Computed values

MACE-MPA-0 (machine-learned potential) gives Ga3V3N8 (P-6) (under uniaxial strain of -1.6% in the [11-20] direction) a volume of 13.3 A^3/atom. MACE-MPA-0 (machine-learned potential) gives CdZn2O3 (I-4m2) a volume of 13.8 A^3/atom. PBEsol gives Ni8Ge3Si5 (Cm) (-2.4% uniaxial strain along [010]) a volume of 12.3 A^3/atom. PBE+D3(BJ) gives ScNbPS2 (R3m) a volume of 18.6 A^3/atom. Measurements on NaBeAs (P63/mmc) find a volume of 18.85 Å³/atom (diffraction). PBE gives NaBeAs (P63/mmc) (initial structure: P63mc) a volume of 19.1 A^3/atom. PBE predicts that TiHfC2 (P63mc) has a volume of 13.0 A^3/atom. PBEsol predicts that WMoO6 (Pmm2) (-3% equibiaxial strain in (001)) has a volume of 13.6 A^3/atom. MACE-MPA-0 (machine-learned potential) gives HfTaN (Pmn21) (Pmn21 ordering, 50% unlike pairs) a volume of 14.4 A^3/atom. LDA gives Pb2CdSeTe2 (P3m1) (at 3 GPa) a volume of 27.4 A^3/atom. GFN1-xTB (tight binding) gives In2PAs (P-4m2) (+1% equibiaxial strain in (001)) a volume of 27.4 A^3/atom. When unstrained CsPbF3 (Pm-3m) is measured, the volume is 22.12 Å³/atom (diffraction). LDA predicts that cubic perovskite CsPbF3 (-2% equibiaxial strain in (001)) has a volume of 20.3 A^3/atom. PBE predicts that KFeSe2 (C2/c) (+3% equibiaxial strain in (001)) (remark: not the ground state) has a volume of 29.1 A^3/atom.